First-principles data

formula & symmetry & case & theory & calculated E_gap [eV] & experimental value \\
\hline
titanium vanadium oxide TiVO₄ & #20 & - & r2SCAN+U & 0.14 & - \\
silver zinc oxide Ag₂ZnO₂ & #92 & - & HSE06 hybrid DFT & 1.29 & - \\
CaCuSF & P4/nmm & - & HSE06 hybrid DFT & 2.90 & - \\
Al₂CsSbTe₂ & #115 & - & HSE06+D3 & 1.79 & - \\
zinc manganese vanadium oxide Zn₇MnV₁₆O₄₈ & #12 & - & r2SCAN meta-GGA & 1.12 & - \\
BiAlB₂O₆ & #5 & - & HSE06 hybrid DFT & 5.57 & - \\
gold tin tungsten oxide Au₂SnWO₆ & #5 & - & r2SCAN meta-GGA & 0.34 & - \\
Cd₂O₄C & #62 & - & HSE06 hybrid DFT & 3.16 & - \\
lithium tin phosphide LiSnP & #160 & - & HSE06 hybrid DFT & 0.85 & - \\
Mg15Ti16RuO48 & R3 & - & G0W0 with spin-orbit coupling & 2.80 & - \\
potassium zinc hydride KZn₂H₅ & #62 & - & HSE06 hybrid DFT & 4.79 & - \\
gold aluminum iodide AuAlI₄ & #82 & - & HSE06 hybrid DFT & 3.45 & - \\
rubidium niobium oxide Rb₃Nb₈O₁₂ & #99 & - & r2SCAN meta-GGA & 0.00 & - \\
CoMnAl2O6 & R3 & - & r2SCAN+U & 1.57 & - \\
sodium lithium magnesium oxide Na₆Li₆MgO₇ & #148 & - & r2SCAN+rVV10 & 3.01 & - \\
half-Heusler NiZrGe & - & - & HSE06 hybrid DFT & 0.83 & - \\
BeReCN & #186 & - & DD-r2SCANH with spin-orbit coupling & 0.79 & - \\
cesium tantalum antimonide CsTaSb₂ & #140 & - & r2SCAN+rVV10 & 0.00 & - \\
orthorhombic gadolinium aluminate & - & - & HSE06 hybrid DFT & 6.92 & optical gap 7.08 eV (host exciton energy) \\
IrBe₃ intermetallic & #194 & - & r2SCAN meta-GGA & 0.00 & - \\
Be₄Zn₂CdMgTe₈ & #1 & - & HSE06 hybrid DFT & 2.76 & - \\
radium zinc oxide RaZn₃O₄ & #152 & - & HSE06 hybrid DFT & 2.83 & - \\
cesium rubidium tin phosphide CsRbSn₂P₂ & #156 & - & r2SCAN meta-GGA & 0.92 & - \\
BiSeS & #36 & - & vdW-DF-cx & 0.85 & - \\
beryllium selenide & #160 & - & HSE06 hybrid DFT & 4.00 & BeSe (F-43m): band gap 4.2 eV \\
Ni₃Sb₂Se & #63 & - & r2SCAN+rVV10 & 0.00 & - \\
MgCaSi₂N₄ & #7 & - & HSE06 hybrid DFT & 4.77 & - \\
Mg₃AsN & #194 & - & r2SCAN meta-GGA & 0.05 & - \\
As₂Se₂S & #12 & - & r2SCAN+D4 & 1.00 & As2Se2S (amorphous): optical gap 1.62 eV (298 K, glass; edge at 15% transmission, 0.178 cm thick (absorption about 8 cm-1), optical transmission) \\
LiYMgBN3 & P3m1 & - & DD-r2SCANH with spin-orbit coupling & 4.30 & - \\
Ba3BeO4 & R-3c & start: r²SCAN & GW (G0W0 from r2SCAN) & 4.73 & - \\
indium hafnium nitride InHf₃N₅ & #63 & - & r2SCAN meta-GGA & 1.04 & - \\